Simulation summary

pyrite-type palladium diarsenide | HSE03 | computed band-gap energy: 0.0 eV
trigonal HfRu₂N₃ (P3̄m1, #164) | PET-MAD-S 1.6 (machine-learned potential) | V/N: 10 Å³/atom
orthorhombic RbZnMnF₆ (Imma, #74) | PBE+U | maximum site-projected spin moment: 3.820 μB
monoclinic ordered Sn₀.₅Si₁.₅GeC (Pm, #6), +0.8% equibiaxial strain in (010) | SevenNet-0 (machine-learned potential) | V/N: 17 Å³/atom
rhombohedral Ag₂Ni₃SbO₈ (R3̄m, #166), under 4 GPa | LDA | density of states within about 0.4 eV of the Fermi energy: 0.456 states/eV per atom | electron spin polarization in an energy window around EF: 64.76 % | maximum site-projected spin moment: 0.737 μB
VCoAg (Imm2) | GGA-PBE (remark: doubtful) | density of states within about 0.2 eV of the Fermi energy: 1.021 states/eV per atom | Fermi velocity averaged over the Fermi surface: 1.786 10⁵ m/s
monoclinic NbCr₂RuCN (Pm, #6), +2% (001) biaxial strain, out-of-plane dimension fixed | SevenNet-0 (machine-learned potential) (remark: doubtful: it relaxed to a cell whose proportions differ from the given one's by over 8%) | total energy per atom referenced to zero strain: 13.88 meV per atom | direction-averaged in-plane stress σip (positive for tension): 9.241 GPa
trigonal Fe₂Ni (P3̄m1, #164), +1.5% equibiaxial strain in (101̄0) | GGA-PBEsol | V/N: 11 Å³/atom
SnGeSiO6 (P2) | r²SCAN | computed band-gap energy: 3.3 eV
TaNb3P4 (C2), +2.25% uniaxial strain along [100] | PET-OMAD-S (machine-learned potential) | V/N: 16 Å³/atom
tetragonal Al₄As₃PO₁₆ (I4̄, #82), +3% strain along [001], no Poisson relaxation | GGA-PBE | total energy per atom referenced to zero strain: 2.124 meV per atom | applied uniaxial stress (σ > 0 for tension): 1.714 GPa
BaSrTi2O6 (I4mm), -1.2% biaxial strain in the (001) plane | GGA-PBE | V/N: 13 Å³/atom
KYSn2O6 (Fm-3m) | r²SCAN | electron band mass: 0.24 m_0
Ge3Si (P-3m1), +0.8% uniaxial strain along [0001] | RPBE (remark: without LO-TO splitting) | highest-frequency Γ mode without LO–TO splitting: 369 1/cm
hexagonal LaRu₃Si₂ (P6/mmm, #191), initial space group P63/m | GGA-PBE (remark: doubtful: it includes the strain energy of another functional's geometry) | energy per atom referenced to the P6/mmm structure: 0.32 meV per atom
Se (P3121), -1% biaxial strain in the (0001) plane | PBE+D3(BJ) | V/N: 24 Å³/atom; vs measured: unstrained Se (P3121): volume 26.10 Å³/atom (diffraction)
Cu3AsSe4 (I-42m) | LDA | V/N: 20 Å³/atom
ordered SnS₀.₅Te₀.₅, two-dimensional crystal, biaxial in-plane strain ε = +4% | GGA-PBE | mean NN distance: 2.709 Å | separation of the outermost nuclei along the surface normal: 2.873 Å | min. Sn–1NN distance: 2.545 Å | distance from Sn to its farthest first-shell neighbor: 3.231 Å
monoclinic Ta₃WC₄ (C2/m, #12), -3% equibiaxial strain in (001) | GGA-PBEsol | density of states within about 0.2 eV of the Fermi energy: 0.288 states/eV per atom
WMo5 (P4/mmm), -2.4% uniaxial strain along [001] | MACE-MPA-0 (machine-learned potential) | total energy per atom referenced to zero strain: 12.13 meV per atom | applied uniaxial stress (σ > 0 for tension): -10.16 GPa
cubic LiCaIn₂ (F4̄3m, #216) | PET-MAD-S 1.6 (machine-learned potential) | formation energy: -0.4 eV per atom
ordered HfPtSe₁.₅S₂.₅, two-dimensional crystal, biaxial in-plane strain ε = +0.75% | r2SCAN+rVV10 | CBM depth below vacuum: 4.8 eV
ThCr2Si2-type Ni₂KSe₂ (I4/mmm, #139) | GGA-PBE | ρλ product along [001]: 33.62 10⁻¹⁶ Ω m²
monoclinic ordered PbSi₀.₅Ge₁.₅ (Cm, #8) | r²SCAN | density of states within about 0.2 eV of the Fermi energy: 0.071 states/eV per atom